crystal, space group, case, method, remark, calculated E_gap [eV], lab value
rhombohedral KDyS2, R-3m, -, HSE06, 4f levels left out, 3.1, -
I-copper tungsten sulfide, -, -, an optimally tuned hybrid with spin-orbit coupling, -, 2.8, "band gap = 2.1 eV (powder, diffuse reflectance)"
cubic IrIn2, Fm-3m, -, r²SCAN, -, 0.0, -
rhombohedral B4C, R-3m, -, r²SCAN+rVV10, -, 1.8, "band gap = 2.09 eV (boron carbide, exact stoichiometry not stated; later revised value)"
KCuVO4, C2/c, -, r²SCAN, -, 1.4, -
rhombohedral Ag2BiSbS4, R-3m, -, HSE06, -, 0.7, -
tetragonal LiSrTe2, P4/nmm, -, GGA-PBE, -, 0.0, -
rhombohedral CsSbBr6, R-3m, -, HSE06, -, 1.1, -
Cu2BeI4, I-4, -, HSE06+D3, -, 3.9, -
BaMgSnS4, Ama2, -, r²SCAN+rVV10, -, 3.0, -
trigonal Ca4In2Te5, P-3m1, -, HSE06, -, 0.9, -
orthorhombic RbFe2O3(OH), Ama2, -, GGA-PBE, -, 1.4, -
monoclinic Cs2Sb4O7, C2, -, r²SCAN, -, 3.4, -
Ba3Hf2ZrO9, P63/mmc, -, HSE06, -, 4.9, -
LiSnSe2, P-3m1, -, r²SCAN+rVV10, -, 0.0, -
cubic VTcOsGe, F-43m, -, r²SCAN, -, 0.0, -
CsCuWSe4, I-4, -, HSE06, -, 2.1, -
hexagonal BaCaSn, P6_3/mmc, -, optB86b-vdW, -, 0.0, -
tetragonal Mg4Te3S, I-42m, -, HSEsol, -, 3.0, -
orthorhombic gallium vanadate, Pnc2, no spin, r²SCAN, -, 2.3, -
orthorhombic La2Os2Ir3B4, Fmmm, -, GGA-PBE, -, 0.0, -
orthorhombic Na2ZrS3, Immm, -, rev-vdW-DF2, -, 0.8, -
purple plague (AuAl2), Fm-3m, -, r²SCAN, -, 0.0, "band gap = 0 eV (a metal, no gap)"
Cs3CoO3(O2), C2/m, -, r²SCAN+U, -, 0.4, -